Compound  Space group  System  Theory  Remark  Result  observed
CsCeCuS3  Cmcm  -  PBE0  doubtful: the k-points may have missed a band edge, or a crossing of bands  calculated largest spacing between adjacent energy levels near the Fermi level 2.761 eV; calculated highest occupied to lowest unoccupied eigenvalue gap 2.761 eV  -
GaNaGeO₄  I-4, No. 82  -  RS-DDH  -  calculated largest spacing between adjacent energy levels near the Fermi level 6.991 eV; calculated highest occupied to lowest unoccupied eigenvalue gap 6.991 eV  -
Cd₂P₃I  C2/c, No. 15  -  r²SCAN+D4  -  calculated largest spacing between adjacent energy levels near the Fermi level 1.422 eV; calculated highest occupied to lowest unoccupied eigenvalue gap 1.422 eV  band gap = 1.74 eV (powder)
weberite-type AlCoAg₂F₇  -  -  r²SCAN  -  calculated largest spacing between adjacent energy levels near the Fermi level 1.032 eV; calculated highest occupied to lowest unoccupied eigenvalue gap 1.032 eV  -
zinc metasilicate  Ibam, No. 72  tin-on-silicon substitution (Sn_Si), 1 in 8  r²SCAN  doubtful: the cell isn't fully relaxed  calculated largest spacing between adjacent energy levels near the Fermi level 3.472 eV; calculated highest occupied to lowest unoccupied eigenvalue gap 3.472 eV  -
ordered AlAs₀.₄Sb₀.₆  Cm, No. 8  -  CAM-B3LYP  -  calculated largest spacing between adjacent energy levels near the Fermi level 4.037 eV; calculated highest occupied to lowest unoccupied eigenvalue gap 4.037 eV  -
magnesium tetraboride  Pnma, No. 62  -  OFR2  -  calculated largest spacing between adjacent energy levels near the Fermi level 0.322 eV; calculated highest occupied to lowest unoccupied eigenvalue gap 0.322 eV  -
ordered Cs₁.₅K₀.₅S  P-4m2, No. 115  -  r²SCAN  -  calculated largest spacing between adjacent energy levels near the Fermi level 2.224 eV; calculated highest occupied to lowest unoccupied eigenvalue gap 2.224 eV  -
InGa2Al2N5  Imm2  neutral Ga-on-Al antisite, 30-atom cell  HSE  -  calculated largest spacing between adjacent energy levels near the Fermi level 2.931 eV; calculated highest occupied to lowest unoccupied eigenvalue gap 2.931 eV  -
chalcopyrite AgAlS2  I-42d  Ir substituting for Al, 1 in 8  HSE  doubtful  calculated largest spacing between adjacent energy levels near the Fermi level 0.627 eV  undoped AgAlS2 (I-42d): band gap = 3.13 eV (single crystal, room-temperature gap)
PbBAsO₅  P3₁, No. 144  neutral vacant oxygen site (Va_O) (site 3 of 5), 24-atom cell  r²SCAN  -  calculated largest spacing between adjacent energy levels near the Fermi level 3.900 eV; calculated highest occupied to lowest unoccupied eigenvalue gap 3.900 eV  -
Cs-Rb-Cd-Pb compound Cs₃RbCd₂Pb₂  Pm, No. 6  bismuth-on-lead substitution (Bi_Pb) (8-fold site), 1 in 8  TM  -  calculated largest spacing between adjacent energy levels near the Fermi level 0.224 eV; calculated highest occupied to lowest unoccupied eigenvalue gap 0.000 eV  -
barium antimonide (Ba₅Sb₄)  P2₁/c, No. 14  sulfur-on-antimony substitution (S_Sb) (7-fold site), 1 in 16  DSH  -  calculated largest spacing between adjacent energy levels near the Fermi level 0.653 eV; calculated highest occupied to lowest unoccupied eigenvalue gap 0.653 eV; total magnetic moment per cell 1 μ_B  -
sodium beryllium arsenide (NaBe₄As₃)  R-3m, No. 166  -  SCAN  -  calculated largest spacing between adjacent energy levels near the Fermi level 0.807 eV; calculated highest occupied to lowest unoccupied eigenvalue gap 0.807 eV  -
AlSCl  P21/m  -  HSE06+D3(BJ)  -  calculated largest spacing between adjacent energy levels near the Fermi level 4.949 eV; calculated highest occupied to lowest unoccupied eigenvalue gap 4.949 eV  -
Sr₅Ba₁₀O₁₄Br  C2, No. 5  -  HSE  -  calculated largest spacing between adjacent energy levels near the Fermi level 3.521 eV; calculated highest occupied to lowest unoccupied eigenvalue gap 0.000 eV  -